DFT results

* gamma-MoC (P-6m2), Fe substituting for Mo, 12.5% Fe: PBE density of states within about 0.4 eV of the Fermi level 0.317 states/eV per atom
* RhCo (R-3m), (11-20) surface, 7.9 Å film: PBEsol magnetic moment 1.21 μB per atom
* CoSe (P63/mmc): SevenNet-l3i5 (machine-learned potential) volume 14.6 Å³ per atom; vs lab value: volume 15.12 Å³/atom (diffraction)
* Ba2LaCu3O6 (P4/mmm): PBEsol lattice constant a 3.893 Å, lattice constant c 11.96 Å
* (001) In surface (Cmce), 5.1-Å-thick slab: PBEsol surface energy 0.52 J/m²; vs lab value: In (phase not stated): mean surface energy 0.674 J/m² (high temperature, printed temperature unit doubtful)
* 3R-WS2, sheet, 3-layer: PBE+D3(BJ) hole mass (harmonic mean over directions) 0.686 m_e
* C (R-3m): r2SCAN+rVV10 volume 9.0 Å³ per atom; vs lab value: C (Fd-3m): volume 5.67 Å³/atom (323 K, diffraction)
* (10-10) Ni2In3 surface (P-3m1), 3.8-Å-thick slab: PBE work function 4.21 eV